DFT results

RbGeSbI6 [P312]; TPSSh; calculated lowest direct bandgap: 3.061 eV
LaLuNb2O8 [No. 8], biaxial ε∥ = -1%, (001) plane; r2SCAN meta-GGA; calculated lowest direct bandgap: 3.554 eV
SeTe2 [No. 1], biaxial ε∥ = -0.5%, (001) plane; HSE06+D3; calculated lowest direct bandgap: 1.195 eV; elastic strain energy: 0.325 meV per atom; avg. in-plane stress (+ = tension): -0.272 GPa
AgBC4N4 [P-43m]; DD-RSH-CAM; calculated lowest direct bandgap: 9.275 eV
Cu2InLaO4 [No. 164]; GW (G0W0@r2SCAN); calculated lowest direct bandgap: 1.761 eV
BiLuO4 [No. 13]; r2SCAN0; calculated lowest direct bandgap: 3.100 eV
Ga2Te5 [No. 87], uniaxial [001] strain of +2.4%; TASK; calculated lowest direct bandgap: 1.768 eV [experiment: Ga2Te5 (I4/m): smallest direct gap = 1.36 eV (film, optical absorption corrected for scattering)]
MgSiPSb [I212121], on the lattice of MgSiPAs; evGW@r2SCAN; calculated lowest direct bandgap: 1.184 eV
4H-CSi; DD-r2SCANH; calculated lowest direct bandgap: 4.681 eV [experiment: CSi (3C, F-43m): smallest direct gap = 6.0 eV (298 K)]
AcAgOSe [No. 129]; MS2; calculated lowest direct bandgap: 1.289 eV
Ga4AlBN6 [R3], -2% uniaxial strain along [0001]; HSE06 hybrid DFT; calculated lowest direct bandgap: 4.199 eV
Al2CaS4 [No. 97]; evGW@r2SCAN; calculated lowest direct bandgap: 6.094 eV [experiment: Al2CaS4 (Fddd): band gap = 4.63 eV (single crystal, 300 K, optical energy gap)]
KLaO6Ti2 [No. 44]; r2SCAN+D3(BJ); calculated lowest direct bandgap: 2.416 eV
ceria (CeO2), uniaxial [001] strain of +1.5%; M05; calculated lowest direct bandgap: 4.493 eV [experiment: unstrained CeO2 (cubic fluorite, Fm-3m): smallest direct gap = 3.27 eV (powder, UV-vis absorption)]
AsCl6KMg [No. 149], at the lattice parameters of KMgSbCl6; B3PW91; calculated lowest direct bandgap: 4.881 eV
Ag2GeHgS2Te2 [No. 42], at the lattice parameters of Ag2HgSnS2Te2; HSE12+SOC (remark: doubtful); calculated lowest direct bandgap: 0.730 eV
O6Pd2Ti [No. 162], at the lattice parameters of ZrPd2O6; HSE06 hybrid DFT; calculated lowest direct bandgap: 2.120 eV
AlBa2NbO6 [No. 225], uniaxial [111] strain of -2.4%; HSE06 hybrid DFT; calculated lowest direct bandgap: 4.383 eV
half-Heusler RhSbZr; DFT-LDA; calculated lowest direct bandgap: 2.009 eV
wurtzite AlN; HSE06 hybrid DFT; calculated lowest direct bandgap: 5.614 eV [experiment: band gap = 6.0 eV (direct)]
HgS2Sn [No. 156], uniaxial [11-20] strain of +1.5%; r2SCAN meta-GGA (remark: doubtful: two programs disagree under PBEsol); calculated lowest direct bandgap: 0.922 eV
BiLi2Rb4Sb [No. 38], uniaxial [001] strain of -1.5%; TPSS; calculated lowest direct bandgap: 0.853 eV
AlGaSSe [No. 156], biaxial ε∥ = -2%, (0001) plane; PBEsol+D3(BJ); calculated lowest direct bandgap: 2.189 eV
Ba3S4Sr [No. 123]; revTPSS; calculated lowest direct bandgap: 2.255 eV